First-principles data

DFT (r2SCAN) predicts that YNi3Ga2 (space group Cmmm, orthorhombic) has a volume of 14.6 Å³ per atom. As measured, YNi3Ga2 (P6/mmm) has a volume of 14.99 Å³/atom (diffraction). hybrid DFT (HSE06) gives In4RhCu (space group I422) a volume of 19.7 Å³ per atom. WC predicts that LiSr2NS (space group P4/mmm) has a volume of 20.2 Å³ per atom. GFN1-xTB (tight binding) predicts that Ga2AlP3 (space group I-4m2, tetragonal) (-0.75% biaxial strain parallel to (001)) has a volume of 21.9 Å³ per atom. PET-OMat-S (machine-learned potential) predicts that orthorhombic perovskite strontium zirconate (space group Pnma, orthorhombic) (+1% biaxial strain parallel to (001)) has a volume of 14.3 Å³ per atom. As measured, unstrained SrZrO3 (Pnma) has a volume of 13.79 Å³/atom (diffraction). OFR2 predicts that CaZnO2 (space group P4/mmm, tetragonal) has a volume of 12.1 Å³ per atom. hybrid DFT (HSE06) gives aluminum arsenate (space group P2_1, monoclinic) a volume of 17.1 Å³ per atom. As measured, AlAsO4 (P3121) has a volume of 13.66 Å³/atom (diffraction). DFT (PBEsol) gives In6AlAs6Sb (space group R3m) (at 1 GPa) a volume of 27.8 Å³ per atom. PET-OMat-S (machine-learned potential) gives ScZn2GaAl (space group Imm2, orthorhombic) a volume of 17.4 Å³ per atom. DFT (r2SCAN) gives ZrCu2Ga (space group Fm-3m, cubic) (under uniaxial strain of -1.5% in the [111] direction) a volume of 14.7 Å³ per atom. DFT (r2SCAN) gives CsKSn2O3 (space group C2) a volume of 24.0 Å³ per atom. SG4 predicts that Cd2ZrN2 (space group P-3m1, trigonal) has a volume of 14.5 Å³ per atom. DFT (PBEsol) predicts that BaPbLu4O8 (space group Amm2, orthorhombic) has a volume of 14.5 Å³ per atom. hybrid DFT (HSE06) gives In3Ga2AsSb4 (space group R3m) a volume of 31.3 Å³ per atom. DFT (r2SCAN) predicts that Ti2Al5 (space group C2/m, monoclinic) has a volume of 15.9 Å³ per atom. DFT (PBEsol) gives CaZn3SeTe3 (space group R3m, rhombohedral) (pressure: 4 GPa) a volume of 27.4 Å³ per atom. hybrid DFT (HSE06) predicts that WRu3Co2 (space group P-6m2, hexagonal) (remark: doubtful) has a volume of 13.8 Å³ per atom. LAK gives InSnSb2 (space group R-3m, rhombohedral) a volume of 30.8 Å³ per atom. HSE12s predicts that Y3PdHg2 (space group P-3m1, trigonal) has a volume of 24.3 Å³ per atom. HSE12s predicts that Ge4SSeTe2 (space group R3m, rhombohedral) (-1.5% biaxial strain parallel to (0001)) has a volume of 24.5 Å³ per atom. DFT (r2SCAN) predicts that AlSiP (space group P3m1, trigonal) (under uniaxial strain of -4.5% in the [0001] direction) has a volume of 19.9 Å³ per atom. DFT (PBEsol) gives Ti2Au (space group I4/mmm, tetragonal) a volume of 16.6 Å³ per atom. DFT (r2SCAN) predicts that Cd2HgMgSe4 (space group Pmm2, orthorhombic) has a volume of 28.3 Å³ per atom. hybrid DFT (HSE06) predicts that GaAl2As2Sb (space group P3m1) has a volume of 25.0 Å³ per atom.